First-principles data

Zn3As2 in P42/nmc by r2SCAN+rVV10 → computed band gap 0.2 eV [expt.: Zn3As2 (tetragonal): band gap 0.93 eV (300 K)]
FeAl2O4 spinel by optB86b-vdW → computed band gap 0.0 eV
hexagonal Nd3Ga3Ge2O10S3 in P-62c by GGA-PBE (remark: 4f levels left out) → computed band gap 3.0 eV
orthorhombic Na3VB6O13 in P212121, on the r2SCAN structure by TASK → computed band gap 4.3 eV
α-P4S3 in Pnma by r2SCAN+D4 → computed band gap 2.7 eV
NaSi3BO8 in P-1 by r2SCAN0 → computed band gap 8.4 eV
rutile MnF2 in P42/mnm, on the r2SCAN+U structure by HSE → computed band gap 4.8 eV [expt.: band gap 9.0 eV (rutile)]
CdI2-type GeI2 in P-3m1, on the r2SCAN+rVV10 structure by evGW0 → computed band gap 3.0 eV [expt.: band gap 2.59 eV (optical measurement)]